Calculations on rhombohedral AgK4Cl5 (#166) with r2SCAN+D3(BJ)-ATM yield a computed smallest valence-to-conduction band gap at the same k-point of 3.507 eV.
With HSE06, we obtain for orthorhombic Au2CaGeS4 (#23) (on the lattice of CaAg2GeS4) a computed smallest valence-to-conduction band gap at the same k-point of 1.230 eV.
With HSE06, we obtain for monoclinic CsC2O2 (#12) (+2.4% uniaxial strain along [010]) a computed smallest valence-to-conduction band gap at the same k-point of 4.353 eV.
Calculations on B3 beryllium sulfide (-1% biaxial strain in the (110) plane) with GW (G0W0 from PBEsol) yield a computed smallest valence-to-conduction band gap at the same k-point of 7.075 eV.
Calculations on tetragonal SnCdZnMgSe4 (#82) with evGW0@r2SCAN yield a computed smallest valence-to-conduction band gap at the same k-point of 2.551 eV.
Calculations on tetragonal BiAgF4 (#123) with HSE06 yield a computed smallest valence-to-conduction band gap at the same k-point of 3.860 eV.
Calculations on Zr3S2Se4 (R3) with vdW-DF-C09 yield a computed smallest valence-to-conduction band gap at the same k-point of 1.118 eV.
Calculations on hexagonal sodium yttrium oxide (#194) with HSE06 yield a computed smallest valence-to-conduction band gap at the same k-point of 5.683 eV.
Calculations on monoclinic CdAg2SiSSe3 (#8) (+1% biaxial strain in the (001) plane) with HSE12 yield a computed smallest valence-to-conduction band gap at the same k-point of 1.884 eV, an E_strained − E_unstrained of 0.901 meV per atom and an average in-plane normal stress (+ tensile, − compressive) of 0.574 GPa.
Calculations on rhombohedral Lu4Ba3O9 (#146) (+2.4% biaxial strain in the (10-10) plane) with HSE06 yield a computed smallest valence-to-conduction band gap at the same k-point of 4.858 eV. When unstrained Lu4Ba3O9 (R3) is measured, the band gap is 5.64 eV (powder, diffuse reflectance).
Calculations on monoclinic Ga3InN4 (#6) with r2SCAN+SOC yield a computed smallest valence-to-conduction band gap at the same k-point of 1.409 eV. Experiment gives Ga3InN4 (alloy, P63mc) a band gap of 2.55 eV (film, 105 nm, 295 K, optical transmission).
Calculations on monoclinic BSH (#11) with HSE06+D3 yield a computed smallest valence-to-conduction band gap at the same k-point of 4.409 eV.